Computed values

Formula & Space group & Case & Functional & Remark & Result & measured \\
\hline
S & R-3 & - & r2SCAN+rVV10 & - & calculated E$_{g}$ 2.10 eV & S (native sulfur, Fddd): band gap = 2.6 eV (approximate) \\
Li$_{5}$Zr$_{3}$S$_{8}$ & R-3m & - & r2SCAN & - & calculated E$_{g}$ 0.00 eV & - \\
Cd2Zn2TeS3 & C2 & - & r2SCAN+rVV10 & - & atomic volume 24.0 A^3/atom & - \\
Hf$_{2}$GaN & P6$_{3}$/mmc & - & r2SCAN & - & atomic volume 15.4 A^3/atom & - \\
HfW$_{3}$N$_{4}$ & Pm-3m & - & r2SCAN & - & crystallographic density D$_{x}$ 15.56 g/cm^3; E$_{hull}$ (compound itself excluded from the hull) 681 meV atom⁻¹; E$_{coh}$ 6.46 eV/atom; DOS at E$_{F}$ 0.59 per eV per atom & - \\
TiNbAs & Pnma & - & r2SCAN & - & G 90 GPa; modulus of elasticity in tension 228 GPa & - \\
wurtzite-derived Zn$_{2}$PN$_{3}$ & - & - & diffusion Monte Carlo on cohesion (with LDA's fixed nodes, against r2SCAN) & - & diffusion Monte Carlo correction to the cohesive energy -0.05 eV/atom & - \\
GaSbO4 & I41md & - & r2SCAN & - & formation energy from the elements -1.78 eV/atom & - \\
TaCu$_{2}$ & P6/mmm & - & r2SCAN & - & formation energy from the elements 0.03 eV/atom & - \\
CaWO$_{4}$ & P2/c & - & r2SCAN & - & total magnetic moment per atom 0.00 μB/atom & - \\
Zr$_{2}$Si & I4/mcm & (312) surface plane & r2SCAN & - & surface formation energy 2.13 J/m² & - \\
Sc$_{2}$IrO$_{6}$ & P321 & - & HSE06 & - & calculated E$_{g}$ 2.01 eV & - \\
SrZrO3 & Pnma & - & HSE06 & - & total magnetic moment per atom 0.00 μB/atom & - \\
V$_{3}$MoO$_{6}$ & R-3 & start: HSE06 & DFT (HSE06) & - & HSE06 band gap before the G0W0 quasiparticle correction 1.67 eV & - \\
Mn$_{2}$FeCr$_{3}$O$_{8}$ & R-3m & transition: Néel & HSE06 fit to orders & - & Curie-Weiss temperature from HSE06 energy mapping -447 K & - \\
CuSeO3 & P-1 & - & r2SCAN & - & compression modulus 25 GPa & - \\
Sr$_{5}$V$_{3}$O$_{13}$ & P6$_{3}$/m & - & r2SCAN+U & - & atomic volume 15.5 A^3/atom & - \\
LiGdCl$_{4}$ & I4$_{1}$/a & - & r2SCAN+rVV10 & - & atomic volume 22.6 A^3/atom & volume = 22.91 Å³/atom (diffraction) \\
Tl3TaSe4 & I-43m & - & r2SCAN+rVV10 & - & G 8 GPa; modulus of elasticity in tension 21 GPa & - \\
NaRh2O4 & Fd-3m & - & r2SCAN & - & crystallographic density D$_{x}$ 5.75 g/cm^3; E$_{hull}$ (compound itself excluded from the hull) 57 meV atom⁻¹; E$_{coh}$ 4.47 eV/atom; DOS at E$_{F}$ 0.76 per eV per atom & - \\
D019 WCo$_{3}$ & P6$_{3}$/mmc & (10-10) surface plane & r2SCAN & - & surface formation energy 2.71 J/m² & - \\
CaCo$_{2}$Ge$_{2}$ & I4/mmm & - & r2SCAN & - & G 68 GPa; modulus of elasticity in tension 162 GPa & - \\
ordered Cd$_{0.75}$Zn$_{0.25}$Se & P-43m & - & G0W0 from r2SCAN (with r2SCAN's spin-orbit coupling added) & - & calculated lowest direct G₀W₀ quasiparticle gap including SOC 1.77 eV; calculated energy of the minimum direct gap above E$_{g}$ in G₀W₀ with SO coupling 0.00 eV & - \\
NiZnAl$_{4}$ & I4$_{1}$/amd & - & r2SCAN & - & total magnetic moment per atom 0.00 μB/atom & - \\
HgCr2O4 & Fd-3m & - & the RPA on the spins' coupling (on r2SCAN+U's orbitals) & too small to rank the orders & RPA energy difference ΔE = E(AFM) − E(FM) 4 meV per magnetic atom & - \\
Zr$_{2}$Mo$_{2}$C$_{3}$ & C2/m & - & r2SCAN & - & atomic volume 13.2 A^3/atom & - \\
ordered CdSe$_{0.75}$S$_{0.25}$ & Pmn2$_{1}$ & (230) surface plane & r2SCAN+rVV10 & - & surface formation energy 0.46 J/m² & - \\
Cu$_{2}$HgBr$_{4}$ & I-42m & - & r2SCAN+rVV10 & - & calculated E$_{g}$ 0.32 eV & - \\
SbAsSe$_{3}$ & Pnma & - & a photovoltaic cell's simulation (drift-diffusion, with HSE06's gap and AMSET on r2SCAN's bands) & - & laser power converter efficiency at a wavelength of 638 nm 19.2 %; fill factor (FF) under a 638 nm laser 73 %; short-circuit current per unit incident power under 638 nm laser illumination 512 mA/W; PV cell open circuit voltage under laser light (λ = 638 nm) 0.51 V & - \\
Ca$_{2}$PF & P2/m & - & r2SCAN & - & calculated E$_{g}$ 0.63 eV & - \\
Ti$_{2}$VO$_{4}$ & C2/m & - & r2SCAN+U & - & compression modulus 148 GPa & - \\
TiTa$_{4}$ & R-3m & - & r2SCAN & - & G 48 GPa; modulus of elasticity in tension 133 GPa & - \\